We ran SCAN on Pd2Al [Pnma] and found that its average volume per atom is 14 Å³ per atom.
We ran optB88-vdW on alpha-WCl6 and found that its average volume per atom is 25 Å³ per atom. Experiment gives it a volume of 25.50 Å³/atom (diffraction).